| compound | space group | case | functional | remark | result | experimental value |
|---|---|---|---|---|---|---|
| Pb₅Zr₄TiO₁₅ | Cm | Y replacing Zr | r2SCAN, against HSE06's band edges | - | donor energy level below the bottom of the conduction band 3.36 eV; acceptor energy level E_A measured from the top of the valence band 0.64 eV; energy separation between the deepest defect level and the nearest band edge 0.64 eV | - |
| ilmenite-type ZnSnO3 | R-3 | ion: O, by: vacancy, directions: 1 | HSE06 (on a learned potential's structures, which DFT didn't relax again where its forces were small, with any size correction from that potential's own relaxations, and in HSE06's lattice) | here with no correction for the supercell's size | E_m(V_O) along the lowest-barrier path (HSE06) 0.99 eV | - |
| BiSeBr | Pnma | - | r2SCAN+rVV10 | - | average volume per atom 30 Å³ per atom | - |
| RbVO₃ | Pbcm | - | r2SCAN+U | - | mass density 3.56 g/cm^3; E_compound − E_competing phases -19 meV atom⁻¹ | - |
| cubic LaAlO₃ | - | - | G0W0@r2SCAN | - | computed G0W0 band gap 5.32 eV | LaAlO3 (perovskite, R-3c): band gap 5.6 eV |
| Nd₆₃Hf | Fm3̄m | - | r2SCAN | - | mass density 6.84 g/cm^3; E_compound − E_competing phases 25 meV atom⁻¹; total DOS at the Fermi energy 1.28 per eV per atom | - |
| SrGaH₅ | Pnma | - | HSE06 | - | computed E_g 4.6 eV | - |
| CaPtSi₂(110) | Cmcm | - | the study of adsorption in BEEF-vdW (on RPBE's structures) | - | Bayesian error estimate for the CO adsorption energy (BEEF-vdW) 0.18 eV | - |
| anticotunnite Mg₂Si(210) | - | - | r2SCAN | - | electron work function 3.9 eV | - |
| YNiC2 | Amm2 | (111) surface | r2SCAN | on the YNi side of (111), next to Ni and Y | energy of dissociatively adsorbed H₂ with adjacent fragments, using the r²SCAN functional -0.94 eV | - |
| tetragonal LaVO4 | I41/amd | - | r2SCAN | - | average volume per atom 15 Å³ per atom | LaVO4 (P21/c): volume 13.90 Å³/atom (293 K, diffraction) |
| LaAgOS | P4/nmm | - | r2SCAN | - | total magnetic moment per atom 0.0 μB/atom | - |
| wurtzite ZnTe | - | - | r2SCAN+rVV10 | - | mass density 5.67 g/cm^3; E_compound − E_competing phases 6 meV atom⁻¹; cohesive energy of the solid 2.60 eV per atom | ZnTe (F-43m): density 5.7 g/cm³ (300 K), cohesive energy 2.4 eV per atom |
| Ba₂Sr₂As₂O | I4/mmm | - | r2SCAN | - | bulk elastic modulus 47 GPa | - |
| ScTi(100) | Pbcm | - | r2SCAN | - | r²SCAN adsorption energy of CO -3.831 eV | - |
| AgPb₄O₄Cl | P4/n | - | r2SCAN+rVV10 | - | mass density 8.27 g/cm^3; E_compound − E_competing phases 11 meV atom⁻¹; cohesive energy of the solid 3.99 eV per atom | - |